DFT results

C40 niobium disilicide by PBEsol => net spin moment 0.00 μB per atom
tetragonal xenon difluoride in No. 139 by r²SCAN+rVV10 => G 11 GPa, E 26 GPa
Cs2Cd3Te4 in Pnma by r²SCAN+rVV10 => V/N 38.3 Å³ per atom [measured: Cs2Cd3Te4 (Ibam): volume = 37.08 Å³/atom (diffraction)]
tetragonal aluminum antimonate in No. 109 by r²SCAN => degree of cancellation of the positive thermal expansivity contribution by negative-γ phonon modes at T = 300 K (r2SCAN meta-GGA) 1 %, α_V/3 at 300 K (r2SCAN, full QHA) 4.7 10⁻⁶/K
rhombohedral Ti5Ta7C8 in No. 160 by r²SCAN => density 10.80 g cm⁻³, energy above the lowest-energy combination of other phases 3 meV/atom, cohesion energy 7.86 eV/atom, density of states at the Fermi level 0.155 per eV per atom
ZnBe2Se3 in I-4m2 by r²SCAN+rVV10 => theoretical band gap E_g 2.99 eV
cubic HfTaMoTc in No. 216 by r²SCAN => net spin moment 0.00 μB per atom
Na6CuIn7Se14 in R3 by r²SCAN => G 23 GPa, E 57 GPa
Ti4MoN4 in I4/m, spin-orbit: if heavy by r²SCAN => r2SCAN resistivity of a square wire of width 8 nm at 300 K, including any spin-orbit correction 38.8 μΩ-cm
monoclinic K3AgAl4O8 in No. 4 by r²SCAN+rVV10 => largest principal value of the r2SCAN BTE lattice thermal conductivity tensor at 300 K 1.53 W m⁻¹ K⁻¹
orthorhombic CoZn in No. 20 by r²SCAN => largest atom-resolved magnetic moment 1.88 μ_B, J_s 0.80 T, magnitude of the spin polarisation of the Fermi-level density of states 23 %, energy change from FM to the most stable non-FM ordering 75 meV per magnetic atom
tetragonal LaDyTi2O5S2 in No. 107, start: r²SCAN by G0W0@r²SCAN (remark: 4f levels left out) => minimum direct G0W0 band gap (r2SCAN starting point) 2.43 eV, difference between the direct and fundamental band gaps (G0W0 from r2SCAN) 0.00 eV
CsInSb2As2 in C2221, temperature: 600, bands: hse06, carriers: electrons, doping: 19 by r²SCAN's bands fitted to HSE06's (with spin-orbit coupling) => HSE06+SOC band gap of the bands used 1.50 eV
orthorhombic Si6AsH3 in No. 36 by HSEsol => ε(0) 9.6
Pt2AgCd in I4/mmm, (110) surface by r²SCAN => surface formation energy 1.29 J m-2
tetragonal Ti2FeNiAs2 in No. 122 by r²SCAN => V/N 14.6 Å³ per atom
monoclinic rhodium ditelluride in No. 12 by vdW-DF-cx => formation energy from the elements -0.41 eV/atom
hexagonal scandium monoxide in No. 194 by PBEsol => formation energy from the elements -3.06 eV/atom
Y3Zn2Al2Si4 in P63/mmc, (0001) surface by r²SCAN => surface formation energy 0.97 J m-2
Ag3NOF8 in P4/n, (101) surface by r²SCAN+rVV10 => surface formation energy 0.36 J m-2
tetragonal ordered TlSe0.5S0.5 in No. 127, temperature: 300, bands: hse06, carriers: electrons, doping: 19 by phonons at Γ and the response to a field (r²SCAN+rVV10) => effective polar optical phonon energy ħω_po 14 meV
rhombohedral Re3IrSi4 in No. 146 by r²SCAN => theoretical band gap E_g 0.00 eV
cubic Mg3GaO in No. 221 by PBEsol => net spin moment 0.00 μB per atom
hexagonal LuWB4 in No. 191 by HSE06 => theoretical band gap E_g 0.00 eV
Ag6Ge4Si6P12S in I-43m, temperature: 900, bands: hse06, carriers: holes, doping: 19 by AMSET without the carriers' screening of phonons (r²SCAN's bands fitted to HSE06's, with spin-orbit coupling) => relative contribution of polar optical phonons to hole scattering in the pure crystal at 900 K 72 %, Fröhlich scattering rate for holes in the pristine material at 900 K 124.4 per ps, σ (p = 10¹⁹ cm⁻³, 900 K, AMSET) 9 S/cm, AMSET-predicted Seebeck coefficient α at n_h = 10¹⁹ cm⁻³ and T = 900 K 622 uV/K
cubic ZrNb3 in No. 225 by r²SCAN => formation energy from the elements 0.09 eV/atom
rhombohedral CrB3 in No. 166, element: Cr by r²SCAN, harmonic => r2SCAN-calculated lowest optical vibrational frequency at Γ (minus sign for imaginary modes) 231 cm^-1, frequency of the top phonon branch at Γ at the r2SCAN level, ignoring LO-TO splitting 1033 cm^-1, min. cell-doubling phonon freq. (r2SCAN, imaginary as negative) 118 cm^-1, phonon ω_min (r2SCAN, negative if imaginary, else 0) 0 cm^-1, maximum phonon energy ħω_max (r²SCAN) 1082 cm^-1, mean vibrational frequency from the r²SCAN functional 574 cm^-1
monoclinic Sc6As5Se in No. 12 by r²SCAN => λ⟨ω²⟩ (r2SCAN) 95 meV², α²F-weighted log-average phonon energy from r2SCAN 24.2 meV
cubic ordered Mg0.125Zn0.875Se in No. 216 by PBEsol, with HSE06's band energies => acoustic phonon contribution to electron resistivity (to the nearest 5%) 0.00 %, momentum relaxation time τ_m of electrons 53 fs, electron mobility along the highest-mobility axis (full matrix elements) 630 cm²/(V s), magnitude of the Seebeck coefficient at an electron concentration of 10¹⁸ cm⁻³ in that model 220 uV/K, m*_DOS (electrons, HSE06 bands) 0.14 mₑ, weighted electron mobility μ(m*_DOS/m_e)^(3/2) 33 cm²/(V s)
hexagonal ScNbB4 in No. 191 by phonons alone in r²SCAN, at 300 K => electron MFP at 300 K from r²SCAN 25.3 nm
monoclinic Sc3Al8Ge in No. 12 by r²SCAN => electrical resistivity at 300 K 11.9 μΩ-cm
trigonal HfNb6Mo5 in No. 156 by linear response in PBEsol => EPC constant λ 0.50